First-principles data

With DFT (r2SCAN), we obtain for trigonal CoNi2InSb (space group P3m1) (in the unit cell of PdNi2InSb) a calculated bandgap of 0.00 eV.

With DFT (PBEsol), we obtain for tetragonal ordered Hf0.5Zr0.5O2 (space group P-4m2) (ε_biax = -1.2% in the (001) plane) an energy difference ΔE with respect to the unstrained lattice of 6.299 meV per atom and an average in-plane stress (σ_xx + σ_yy)/2 (tensile > 0) of -7.394 GPa.

As measured, Co (P63/mmc) has a band gap of 0 eV (a metal, no gap). Calculations on cubic cobalt (space group Pm-3n) with PBEsol+DMFT yield a calculated bandgap of 0.00 eV.

With DFT (r2SCAN), we obtain for rhombohedral CdBeSeTe (space group R3m) a crystallographic density D_x of 5.291 g cm⁻³, a mean nearest-neighbour (NN) spacing of 2.472 Å, a length of lattice vector a of 4.116 Å, a unit-cell parameter c of 21.04 Å and an average Be-site bond length (4 nearest neighbors) of 2.444 Å.

With SevenNet-l3i5 (machine-learned potential), we obtain for orthorhombic LaYMnRh2 (space group Pmmn) a formation energy of -0.64 eV/atom.

With vdW-DF3-opt1, we obtain for monoclinic ordered Sr0.5Ca0.5As2 (space group C2/m) a DOS within ~0.2 eV of E_F of 0.404 states/eV per atom.

Calculations on rhombohedral ordered Hg0.4Zn0.6S0.2Se0.8 (space group R3m) with Stillinger-Weber (force field) yield a min. optical phonon freq. at Γ (imag. as negative) of 30.62 cm^-1.

With PET-OMAD-S (machine-learned potential), we obtain for orthorhombic Pt2CoPdNi4Si4 (space group Amm2) an energy relative to the ordered I4mm structure of -5.342 meV per atom.

Calculations on TiSeS4 (space group P2/m) (on the lattice of ZrSeS4) with HSE06+D3 yield a bulk modulus K of 20 GPa.

Calculations on rhombohedral Al4N2PAs (space group R3m) with vdW-DF3-opt2 yield a DOS within ~0.2 eV of E_F of 0.089 states/eV per atom.

Measurements on K2Ti4O9 (C2/m) find a band gap of 3.54 eV (optical absorption edge). Calculations on monoclinic potassium tetratitanate (space group C2/m) with DD-r2SCANH yield a calculated bandgap of 5.97 eV.

With SevenNet-0 (machine-learned potential), we obtain for trigonal Zr6O2N (space group P-31m) a formation energy of -1.55 eV/atom.